At the r2SCAN+U level, MnWO4 [P2/c] shows a K0 of 139 GPa. In experiments on it, the bulk modulus is 131 GPa (single crystal, high-pressure single-crystal diffraction of Macavei and Schulz).
According to DFT (r2SCAN), RhO2 [Pa-3, no. 205] has a κ-weighted median phonon MFP (r2SCAN, BTE, 300 K) of 161.0 nm, a proportion of heat-carrying phonon scattering due to four-phonon interactions in an r2SCAN BTE calculation at 300 K of 2.0 % and an increase in κL from natural abundance to isotopically pure at 300 K in r2SCAN of 0.2 %.